ordered Sn0.5Si0.5O2 (P21), Bi substitutional on Sn, substituted fraction x = 1/4 by r2SCAN → lattice constant a 5.330 angstrom, length of lattice vector b 4.320 angstrom, length of lattice vector c 7.819 angstrom, average distance from the dopant site to its 5 nearest neighbors 2.209 angstrom, change in average atomic volume 3.047 %
ZrO2 (P42/nmc) by r2SCAN → lattice constant a 3.603 angstrom, length of lattice vector c 5.225 angstrom, theoretical density 6.032 g cm⁻³, average distance from each atom to its closest neighbor 2.077 angstrom, shortest interatomic distance d_min 2.077 angstrom [experiment: a = 5.11 Å (tetragonal, face-centred fluorite-type cell), density = 6.1 g/cm³ (tetragonal, high-temperature form)]
Hf3Ti3C2N4 (Cm), Pb substituting for Ti (next to 1 C and 5 N), 1 in 9 by r2SCAN → lattice constant a 10.53 angstrom, length of lattice vector b 3.174 angstrom, length of lattice vector c 8.976 angstrom, average distance from the dopant site to its 6 nearest neighbors 2.436 angstrom, change in average atomic volume 3.715 %
CrB4 (Immm), vanadium substitutional on Cr, dopant: V, 16.7% by PBEsol → lattice constant a 2.834 angstrom, length of lattice vector b 4.731 angstrom, length of lattice vector c 5.483 angstrom, average distance from the dopant site to its 12 nearest neighbors 2.171 angstrom, change in average atomic volume 0.965 %
Li2GeWO6 (R-3) by PBE → lattice constant a 5.069 angstrom, length of lattice vector c 13.23 angstrom, theoretical density 6.199 g cm⁻³, average distance from each atom to its closest neighbor 1.927 angstrom, shortest interatomic distance d_min 1.912 angstrom
TiSiC2 (P3m1) by r2SCAN → lattice constant a 3.188 angstrom, length of lattice vector c 15.94 angstrom
SnSi2O6 (C2), In substituting for Sn, 1 in 4 by PBEsol → lattice constant a 9.282 angstrom, length of lattice vector b 4.874 angstrom, length of lattice vector c 5.705 angstrom, average distance from the dopant site to its 4 nearest neighbors 2.025 angstrom, change in average atomic volume 1.266 %
Co5O8 (F-43m), Cu substitutional on Co (4-fold site), substituted fraction x = 1/10 by PBEsol → lattice constant a 7.936 angstrom, average distance from the dopant site to its 4 nearest neighbors 1.922 angstrom, change in average atomic volume 0.311 %
Al3P2As (P3m1), Se substitutional on P (site 4 of 4), substituted fraction x = 1/16 by PBE → lattice constant a 3.955 angstrom, length of lattice vector c 19.35 angstrom, average distance from the dopant site to its 4 nearest neighbors 2.552 angstrom, change in average atomic volume 0.588 %
GaAl2N3 (P-3m1) by r2SCAN → lattice constant a 2.898 angstrom, length of lattice vector c 7.107 angstrom
TiN by PBE → lattice constant a 4.249 angstrom, theoretical density 5.356 g cm⁻³, average distance from each atom to its closest neighbor 2.125 angstrom, shortest interatomic distance d_min 2.125 angstrom [experiment: a = 4.23 Å, density = 5.4 g/cm³ (face-centred cubic, 298 K)]
KNaMg2F6 (P4/mmm), Cs substituting for K, 1 in 4 by PBEsol → lattice constant a 3.977 angstrom, length of lattice vector c 7.948 angstrom, average distance from the dopant site to its 12 nearest neighbors 2.913 angstrom, change in average atomic volume 2.010 %
ordered In0.875Ga0.125N (P3m1), Pb substitutional on In (site 5 of 7), dopant: Pb, 4.76% by PBEsol → lattice constant a 3.505 angstrom, length of lattice vector c 22.78 angstrom, average distance from the dopant site to its 4 nearest neighbors 2.216 angstrom, change in average atomic volume 0.878 %
orthorhombic InS by PBEsol → lattice constant a 4.357 angstrom, length of lattice vector b 10.70 angstrom, length of lattice vector c 3.952 angstrom [experiment: a = 4.443, b = 10.642, c = 3.94 Å (diffraction, on the paper's own axes)]
delta-AuSn by PBE → lattice constant a 4.410 angstrom, length of lattice vector c 5.644 angstrom [experiment: a = 4.323, c = 5.523 Å (NiAs (B8) type, powder, X-ray diffraction)]
Ti (P6/mmm), substitutional Ta (11-fold site), substituted fraction x = 1/36 by LDA → lattice constant a 4.462 angstrom, length of lattice vector c 2.765 angstrom, average distance from the dopant site to its 11 nearest neighbors 2.815 angstrom, change in average atomic volume 0.316 %
ordered InSe0.5S0.5 (R3m) by PBE+D3(BJ) → lattice constant a 3.946 angstrom, length of lattice vector c 24.42 angstrom, theoretical density 5.154 g cm⁻³, average distance from each atom to its closest neighbor 2.592 angstrom, average layer-to-layer distance 8.139 angstrom
BiCuSeO (P4/nmm), Pt substitutional on Cu, substituted fraction x = 1/8 by r2SCAN → lattice constant a 3.956 angstrom, length of lattice vector c 9.111 angstrom, average distance from the dopant site to its 8 nearest neighbors 2.835 angstrom, change in average atomic volume 2.725 %
In2Ga4AlSb7 (R3m), Se substitutional on Sb (site 2 of 7), dopant: Se, 4.76% by PBE → lattice constant a 4.497 angstrom, length of lattice vector c 76.38 angstrom, average distance from the dopant site to its 4 nearest neighbors 2.725 angstrom, change in average atomic volume -0.064 %
ferroelectric LiNbO3 (R3c), Zr substituting for Nb, 1 in 8 by PBE → lattice constant a 5.204 angstrom, length of lattice vector c 14.08 angstrom, average distance from the dopant site to its 3 nearest neighbors 2.048 angstrom, change in average atomic volume 1.271 %
ordered Hf0.5Zr0.5S1.5Se0.5 (Pm) by PBE+D3(BJ) → lattice constant a 5.844 angstrom, length of lattice vector b 3.647 angstrom, length of lattice vector c 6.304 angstrom, theoretical density 5.497 g cm⁻³, average distance from each atom to its closest neighbor 2.560 angstrom, angle β between the conventional lattice vectors a and c 90.20 °
TlSbPBr (R3m) by PBEsol → lattice constant a 3.972 angstrom, length of lattice vector c 24.10 angstrom
ZnHfF6 (Fm-3m) by PBE → lattice constant a 8.134 angstrom
kesterite Cu2ZnSnS4, Sb substitutional on Sn, substituted fraction x = 1/4 by PBEsol → lattice constant a 5.393 angstrom, length of lattice vector c 10.77 angstrom, average distance from the dopant site to its 4 nearest neighbors 2.542 angstrom, change in average atomic volume 0.712 %